DFT results

TiZrSr2O6 (space group P4/mmm, no. 123), at 15 GPa
functional: rigid-ion Morse (force field)
atomic volume: 12 Å³/atom

B3N2As (space group P-6m2, no. 187)
functional: r2SCAN+rVV10
remark: doubtful: the gap is so narrow that the bands may be inverted
me*: 0.13 m0

magnesium tin nitride (space group P3m1, no. 156), with the lattice vectors of MgGeN2
functional: PBE
Hill-averaged shear modulus GH: 48.72 GPa
Hill-averaged Young's modulus: 136.1 GPa
elastic constant C11: 314.5 GPa
elastic constant C12: 193.9 GPa
elastic constant C13: 158.6 GPa

CdZn2O3 (space group P63mc)
functional: PBEsol
Hill-averaged shear modulus GH: 28.60 GPa
Hill-averaged Young's modulus: 79.73 GPa
elastic constant C11: 160.4 GPa
elastic constant C12: 100.2 GPa
elastic constant C13: 101.5 GPa
elastic constant C33: 210.6 GPa

Hf2NbN3 (space group P-3m1)
functional: PET-MAD-S 1.6 (machine-learned potential)
formation energy: -1.7 eV atom⁻¹

AlGa3As3Sb (space group P3m1, no. 156)
functional: PBEsol
formation energy: -0.2 eV atom⁻¹

BaTeSe (space group Fmmm, no. 69), (010) in-plane biaxial strain of -1%
functional: PBEsol
strain energy: 2.293 meV/atom
⟨σ∥⟩ (tension positive): -0.943 GPa

hafnium diselenide, 2D sheet, biaxial strain ε∥ = +0.5%
functional: BLYP
strain energy: 0.570 meV/atom
average in-plane stress (tensile positive): 0.495 N/m

rock-salt scandium monoselenide (space group Fm-3m, no. 225), ε_[111] = +0.8%, uniaxial
functional: PBE
remark: without LO-TO splitting
ω_max(Γ): 227 cm^-1

Ga5As4Sb (space group Cm), +1.5% uniaxial strain along [010]
functional: PBEsol
atomic volume: 24 Å³/atom

Al2Ga3N2Sb3 (space group Imm2, no. 44)
functional: PET-MAD-S 1.6 (machine-learned potential)
Hill-averaged shear modulus GH: 36.27 GPa
Hill-averaged Young's modulus: 93.75 GPa
VRH Poisson's ratio: 0.292
longitudinal sound speed in the polycrystalline material: 4.794 km s⁻¹
shear sound speed (polycrystalline): 2.596 km s⁻¹
θD^el: 316.4 K

V3Sb7 (space group Im-3m)
functional: r2SCAN
DOS within ~0.4 eV of EF: 0.781 states/eV per atom

Al2LuLaO6 (space group I-42m, no. 121), (001) in-plane biaxial strain of +1%
functional: PBEsol
me*: 0.73 m0

Al4P3As (space group Pm, no. 6)
functional: PBEsol
shortest Al–X distance (X in the first shell): 2.364 Å
largest Al–ligand distance in the first coordination shell: 2.451 Å

PbCdTe2 (space group R3m, no. 160)
functional: PW91
theoretical minimum vertical band gap: 1.403 eV

3R-WS2 (space group R3m)
functional: PBE+D3(BJ)
atomic volume: 17 Å³/atom
observed: volume 17.74 Å³/atom (diffraction)

Ti4Fe3SrO12 (space group Im-3, no. 204)
functional: r2SCAN
largest on-site spin moment: 3.650 μB

stannous fluoride (space group Fm-3m, no. 225)
functional: AM05
atomic volume: 17 Å³/atom
observed: SnF2 (P212121): volume 18.11 Å³/atom (diffraction)

Ga3AlO6 (space group Cm), +1.6% biaxial strain in the (001) plane, other dimensions held
functional: PET-OMat-S (machine-learned potential)
strain energy: 6.499 meV/atom
⟨σ∥⟩ (tension positive): 5.846 GPa

AlGaCr6 (space group Pm-3, no. 200), with the lattice vectors of Mo6GaAl
functional: AM05
remark: doubtful
DOS within ~0.2 eV of EF: 0.862 states/eV per atom

yttrium orthoaluminate (space group R32, no. 155)
functional: PBEsol
formation energy: -3.2 eV atom⁻¹
observed: YAlO3 (perovskite, Pnma): formation enthalpy -1813.4 kJ/mol (298 K)

HfGa2SrO6 (space group Imm2, no. 44)
functional: PBEsol
me*: 0.47 m0

C15 Laves phase BaPd2 (space group Fd-3m)
functional: PBE
remark: doubtful
DOS within ~0.2 eV of EF: 0.245 states/eV per atom

tetragonal strontium tungstate, at 10 GPa
functional: PBEsol
remark: doubtful
hole effective mass (harmonic mean over directions): 2.218 m0

SnGe2SiO8 (space group Immm, no. 71)
functional: PBE
atomic volume: 10 Å³/atom

Ti2NbZrSi4 (space group Pmm2, no. 25)
functional: r2SCAN
DOS within ~0.2 eV of EF: 0.537 states/eV per atom

GaInSc2O6 (space group Cm, no. 8), (001) in-plane biaxial strain of -1.2%
functional: PBEsol
largest Ga–ligand distance in the first coordination shell: 2.297 Å
strain perpendicular to the (001) plane: 1.205 %

Co2Pd (space group P-3m1, no. 164)
functional: PW91
DOS within ~0.2 eV of EF: 0.829 states/eV per atom
Fermi-surface average of vF: 3.879 10⁵ m/s
degree of spin polarisation around EF: -60.04 %
largest on-site spin moment: 1.800 μB

CdMgSe2 (space group R3m, no. 160)
functional: PBEsol+D3
theoretical minimum vertical band gap: 1.443 eV

zinc metastannate (space group R32, no. 155), (0001) in-plane biaxial strain of -2.4%
functional: rigid-ion Morse (force field)
atomic volume: 11 Å³/atom

SiGe (space group P3m1, no. 156), (10-10) in-plane biaxial strain of +1%
functional: PBEsol
remark: without LO-TO splitting
ω_max(Γ): 471 cm^-1
observed: Si0.5Ge0.5 (diamond-type random alloy, Fd-3m): highest zone-centre phonon 490 cm⁻¹ (film, 300 K, Raman scattering)

Ni8CoMn3 (space group P4/mmm, no. 123)
functional: LDA
DOS within ~0.4 eV of EF: 1.199 states/eV per atom
degree of spin polarisation around EF: 30.88 %
largest on-site spin moment: 2.694 μB